* Zn2MgLi3N3 [Imm2, no. 44]: HSE06 volume per atom 9.8 Å^3/atom
* molybdomenite (PbSeO3): rev-vdW-DF2 volume per atom 16.0 Å^3/atom; vs observed: volume 16.00 Å³/atom (diffraction)
* HgTl2Br4 [P4/mmm, no. 123]: r²SCAN+rVV10 volume per atom 30.6 Å^3/atom
* Nb2O3BrCl3 [Pna21, no. 33], non-spin-polarized: r²SCAN volume per atom 24.2 Å^3/atom
* Al2AgPSe2 [I-4m2, no. 119]: r²SCAN+rVV10 volume per atom 22.9 Å^3/atom
* Ti3CdB4 [P-6m2]: r²SCAN volume per atom 11.2 Å^3/atom
* Al5NaGe [I4/mmm, no. 139]: r²SCAN+rVV10 volume per atom 17.9 Å^3/atom
* Nb2MgPb3O9 [Cmmm, no. 65]: r²SCAN volume per atom 13.1 Å^3/atom
* LuBiO3 [R3c]: r²SCAN+D4 volume per atom 15.0 Å^3/atom
* PtAsS [P-6m2, no. 187]: r²SCAN volume per atom 37.0 Å^3/atom
* Hg5Ti2C [P-3m1, no. 164]: r²SCAN volume per atom 19.0 Å^3/atom
* ZrNbP [P-62m]: r²SCAN volume per atom 17.0 Å^3/atom; vs observed: ZrNbP (Pnma): volume 17.08 Å³/atom (diffraction)
* CdNaSb [F-43m, no. 216]: r²SCAN volume per atom 27.9 Å^3/atom
* RbSrPSe2S2 [Pnma]: r²SCAN+rVV10 volume per atom 27.7 Å^3/atom
* CsAgO2H2 [C2, no. 5]: r²SCAN volume per atom 17.2 Å^3/atom
* MoMnN2 [Pbcm, no. 57]: r²SCAN volume per atom 10.0 Å^3/atom
* ZnCdAgHo [F-43m, no. 216]: r²SCAN volume per atom 19.7 Å^3/atom
* Cu2LaBaSb2 [P-3m1, no. 164]: r²SCAN volume per atom 27.0 Å^3/atom
* AlCu2BSe4 [I-4, no. 82]: HSE06 volume per atom 19.4 Å^3/atom
* Cd2SrSb2 [P-3m1, no. 164]: r²SCAN volume per atom 30.8 Å^3/atom; vs observed: volume 30.04 Å³/atom (diffraction)
* Cd4Au3Cs [P4/mmm, no. 123]: r²SCAN+rVV10 volume per atom 25.2 Å^3/atom
* Ti2CaS4 [P2/m, no. 10]: r²SCAN+rVV10 volume per atom 19.9 Å^3/atom
* MgRbI3 [P63/mmc, no. 194]: r²SCAN+rVV10 volume per atom 39.1 Å^3/atom
* B2 PtAl [Pm-3m]: r²SCAN+rVV10 volume per atom 14.3 Å^3/atom